Simulation summary

Na2CdSn [P4/nmm] was studied in r²SCAN+rVV10, where its volume equals 24.3 Å³ per atom. Measurements on Na2CdSn (P63/mmc) find a volume of 27.25 Å³/atom (diffraction).

Within r²SCAN+rVV10, Lu2CdS4 [Fd-3m] is found to have a formation energy of -1.92 eV per atom.

Within HSE06, chalcopyrite BeGeAs2 is found to have a formation energy of -0.25 eV per atom.

Within rev-vdW-DF2, CaBiI [P4/nmm, no. 129] is found to have a calculated band gap of 0.00 eV.

Rh3InPb2 [P6/mmm] was studied in r²SCAN+rVV10, where its highest plasma frequency of any direction equals 6.97 eV and its difference between the highest and the lowest plasma frequency equals 4.26 eV.

Within r²SCAN+rVV10, KIrTe2 [P-3m1, no. 164] is found to have a formation energy of -0.64 eV per atom.

Cr3Pt [Pm-3n, no. 223] was studied in BEEF-vdW, where its largest atomic moment equals 2.02 μB, its magnetisation equals 0.00 T, its size of the spin polarisation at Fermi level equals 0.0 % and its lead of parallel spins over the best other order equals -144 meV per magnetic atom.

CaTaN2 [P63/mmc, no. 194] was studied in r2SCAN (remark: the magnetic order is undecided), where its net magnetic moment equals 0.15 μB per atom.

MgScAlO4 [P21/m, no. 11] was studied in r2SCAN, where its calculated least direct gap equals 4.95 eV.

Tl2Au2ThTe4 [C2/m, no. 12] was studied in r²SCAN+rVV10, where its static dielectric constant equals 30.9.

Within r²SCAN+rVV10, Ca3Tl2Pb7H4 [P4/mmm, no. 123] is found to have a spin polarisation of the current, negative for the minority spin of 0.0 %, a root-mean-square Fermi velocity of 8.73 10⁵ m/s, a lowest plasma frequency of any direction of 1.12 eV, a resistivity times mean free path of 19.8 10⁻¹⁶ Ω m², a resistivity times mean free path, along the best axis of 13.5 10⁻¹⁶ Ω m² and a resistivity times mean free path, along the worst axis of 256.4 10⁻¹⁶ Ω m².

Within r²SCAN+rVV10, cubic perovskite BaNbO3 is found to have a volume of 13.7 Å³ per atom. Experiment gives it a volume of 13.18 Å³/atom (diffraction).